DFT results

With MACE-MPA-0 (machine-learned potential), we obtain for cubic Na3SbSe4 [I-43m] (+2% biaxial strain in the (001) plane) (remark: without LO-TO splitting) an ω_max(Γ) of 228 cm-1.
Calculations on Pb2SnSe3 [P-3m1] (at 3 GPa) with GGA-PBE yield a unit-cell edge length a of 4.278 Å, a c-axis lattice parameter of 10.49 Å, a density ρ of 7.693 g/cm³, an average nearest-neighbor distance ⟨dNN⟩ of 3.014 Å, a shortest Pb nearest-neighbour distance of 3.044 Å and a maximum first-shell Pb–neighbour separation r_max of 3.050 Å.
Calculations on rock-salt CaSe [Fm-3m] with HSE06@PBE yield a calculated minimum direct band gap of 4.122 eV. In the lab, it shows a smallest direct gap of 4.9 eV (at an unstated temperature).
With vdW-DF-cx, we obtain for Al1 Mg1 [P4/mmm, #123] an average volume per atom of 19 Å³ per atom.
With GGA-PBE, we obtain for Lu2 Ni3 Si5 [Ibam, #72] ([010] axis strained by +2%, remaining dimensions unchanged) a N(E) within ~0.4 eV of EF of 0.284 states/eV per atom, a strain energy of 3.895 meV per atom and a σ_uniaxial (tensile > 0) of 4.100 GPa.
With PBE+D3(BJ), we obtain for Bi1 Cd1 P1 Sn1 [R3m, #160] (with the lattice vectors of CdSnPSb) (remark: doubtful) a N(E) within ~0.2 eV of EF of 0.045 states/eV per atom.
Calculations on hexagonal Lu2O3 with GGA-PBEsol yield a calculated minimum direct band gap of 3.746 eV. Experimentally, Lu2O3 (Ia-3) has a band gap of 5.5 eV (optical edge).
Calculations on a free-standing 2D crystal of As1 Cl1 Fe2 (uniaxially strained by -0.8% along a shortest lattice vector) with GGA-PBEsol (remark: doubtful) yield a work function Φ of 5.3 eV.